DFT results

Crystal & Space group & System & Method & Remark & Result & observed \\
\hline
Rb2Cu3S3 & P4/nmm & no spin & r2SCAN & - & ρ_calc 4.48 g/cc; atomization energy per atom 3.45 eV atom⁻¹; DOS(EF) 0.564 per eV per atom & - \\
KNa2MnF6 & P-3 & - & r²SCAN+U & - & ΔEf -2.9 eV atom⁻¹ & - \\
Ta2Ir2B7 & P-6m2 & no spin & PBE & - & volume 10 Å3/atom & - \\
Mo2Al3Si & C2 & - & r2SCAN & - & ΔEf -0.3 eV atom⁻¹ & - \\
Cs2HgSn & P3121 & - & r2SCAN & - & ΔEf -0.3 eV atom⁻¹ & - \\
KCaCl3 & Pnma & - & r2SCAN & - & volume 29 Å3/atom & - \\
Ge2As2Te & Cmc21 & - & r²SCAN+rVV10 & the crystal is unstable & exothermicity of the O2 uptake reaction 5.92 eV per molecule & - \\
MnWI5 & Cmme & - & r²SCAN+U+rVV10 & - & energy of the lowest non-ferromagnetic order relative to the ferromagnetic state -110 meV per magnetic atom & - \\
BaMnF4 & Cmc21 & - & r2SCAN & - & volume 16 Å3/atom & volume = 16.13 Å³/atom (296 K, diffraction) \\
KCu3Te2 & C2/m & - & r²SCAN+rVV10 & - & ρ_calc 5.90 g/cc; decomposition energy ΔEd (compound minus competing phases) 25 meV per atom; atomization energy per atom 3.44 eV atom⁻¹ & - \\
KClO4 & F-43m & - & PBE & - & ρ_calc 1.09 g/cc; decomposition energy ΔEd (compound minus competing phases) 87 meV per atom; atomization energy per atom 3.05 eV atom⁻¹ & KClO4 (orthorhombic, Pnma): density = 2.524 g/cm³ (284 K, printed as specific gravity) \\
LaYAl2O6 & P21/m & - & PBE & - & net spin moment 0.0 Bohr magnetons per atom & - \\
MoP & P-6m2 & - & PBE & - & bulk modulus B0 220 GPa & bulk modulus = 213 GPa (WC-type hexagonal, powder, 300 K, high-pressure synchrotron XRD) \\
NbFe4Si2 & P42/mnm & - & r2SCAN & - & volume 13 Å3/atom & - \\
BeAlB & F-43m & - & PBE & - & bulk modulus B0 141 GPa & - \\
Fr2ZrAs2 & Ibam & - & r²SCAN+rVV10 & - & calculated E_gap 0.8 eV & - \\
ordered HgTe0.5Se0.5 & P3221 & - & HSE06 & - & calculated lowest direct bandgap 1.08 eV & - \\
La2AlMoO6 & P21/c & - & r2SCAN & - & net spin moment 0.0 Bohr magnetons per atom & - \\
Cs3Rb2Br2Cl3 & I4/mmm & - & r²SCAN+rVV10 & - & ΔEf -2.2 eV atom⁻¹ & - \\
Pt6Ga2Al7 & R-3 & - & LDA & - & ΔEf -0.9 eV atom⁻¹ & - \\
AcN & Pnma & - & r²SCAN+rVV10 & - & ρ_calc 9.52 g/cc; decomposition energy ΔEd (compound minus competing phases) -167 meV per atom; atomization energy per atom 5.67 eV atom⁻¹ & - \\
AcAuN & C2/m & - & r²SCAN+rVV10 & - & volume 22 Å3/atom & - \\
Pa2ZrO5S2 & P3m1 & - & r²SCAN+rVV10 & - & calculated E_gap 1.7 eV & - \\
LaAu2InSi & I4mm & - & r2SCAN & - & modulus of elasticity in shear 33 GPa; E-modulus 89 GPa & - \\